Computed values

| formula | space group | case | theory | remark | total magnetic moment per atom [μ_B/atom] | expt. |
|---|---|---|---|---|---|---|
| CuF6NiRb2 | Fm-3m, no. 225 | - | r²SCAN | - | 0.21 | - |
| CIn2Ti6 | Fm-3m, no. 225 | - | BEEF-vdW | - | 0.26 | - |
| BiCr2Te6 | P-31m, no. 162 | antiferromagnetic order between adjacent (11-20) planes | HSE | - | 0.00 | - |
| AmIO | - | nanosheet | GGA-PBEsol | - | 2.00 | - |
| paramontroseite vanadium dioxide | Pnma, no. 62 | uniaxially strained by -2% along [001] | GGA-PBEsol | - | 0.33 | - |
| Fe3Pd5 | Cmmm, no. 65 | antiferromagnetic order between adjacent (100) planes | DFT-LDA | - | 0.00 | - |
| Fe6GaTl | P4/mmm, no. 123 | - | HSE | - | 2.06 | - |
| Mo2TiS6 | P-31m | on the lattice of Hf2TiS6 | PBEsol+SOC | - | 0.08 | - |
| Rb2FeO4 (rubidium ferrate) | Cmcm, no. 63 | antiferromagnetic order between adjacent (001) planes | HSE | - | 0.00 | - |
| Co3Mn5Nb3Zn | P3m1, no. 156 | - | r²SCAN | doubtful | 0.19 | - |
| cubic BaFeO3 | Pm-3m, no. 221 | uniaxially strained by -1.2% along [001] | TPSS | - | 0.71 | unstrained BaFeO3 (cubic perovskite, Pm-3m): saturation moment per atom = 0.7 μB (powder, in a saturating field, magnetisation) |
| Al3Fe2Mn | P4/mmm, no. 123 | - | WC | - | 0.51 | - |
| gamma-nickel | - | (110) biaxial strain, ε_∥ = +1.5%, ε_⊥ = 0 | DFT-LDA | - | 0.58 | unstrained Ni (fcc, Fm-3m): saturation moment per atom = 0.61 μB (298 K) |
| RhPtNiGa | F-43m | +1.5% biaxial strain in the (110) plane | HSE | - | 0.33 | - |
| FeS (ferrous sulfide) | P-6m2, no. 187 | lattice parameters set to TiS values | HSE | - | 2.00 | - |
| CeLi3Sb2 | P-3m1, no. 164 | shear strain of +1.2% between the [11-20] and [1-100] directions | HSE | - | 0.17 | - |
| NiPt5 | P4/mmm, no. 123 | - | DFT-LDA | doubtful | 0.10 | - |
| CoPt5 | Amm2, no. 38 | - | r²SCAN | - | 0.61 | - |
| MnCuS2 | R-3m | on the lattice of MnPdS2 | HSE | - | 0.50 | - |
| Fe3Ge | Pm-3m | -1% uniaxial strain along [001] | r²SCAN | - | 1.96 | unstrained Fe3Ge (cubic L1_2 (ε1), Pm-3m): saturation moment per atom = 1.65 μB (0 K) |
| GaMnSm | P4/nmm, no. 129 | - | GGA-PBEsol | - | 2.93 | - |
| Cu4ReTe3Se | Cm | on the lattice of Cu4MnTe3Se | SOGGA11 | - | 0.00 | - |
| Cr2Se2ClI | Pmm2 | +1% biaxial strain in the (001) plane | r²SCAN+rVV10 | - | 1.00 | - |
| CoFe10Pd | C2/m, no. 12 | uniaxially strained by -1% along [010] | GGA-PBEsol | - | 2.25 | - |
| CoHf4Se8 | C2/m, no. 12 | - | GGA-PBEsol | - | 0.12 | - |
| FeB-type manganese monoboride | Pnma, no. 62 | +1.5% (010) biaxial strain | LDA (VWN) | - | 0.90 | unstrained MnB (Pnma): saturation moment per atom = 0.96 μB |
| MnO4Zr | P2_1/c, no. 14 | P = 1.5 GPa | HSE | - | 0.00 | - |
| C12H16Cl2CuN4O2 | P-1, no. 2 | - | r²SCAN | - | 0.03 | - |
| Cu2Pb4VZr | P4mm, no. 99 | - | HSE12s | - | 0.39 | - |
| CsFeI3 | P6_3/mmc, no. 194 | antiferromagnetic order between adjacent (0001) planes | r²SCAN | - | 0.00 | - |
| Mn4NiGa5 | P4/mmm | on the lattice of Mn4NiAl5 | v2-sregTM | - | 0.99 | - |
| Fe2CoNiGe8 | Immm | - | DFT-LDA | - | 0.08 | - |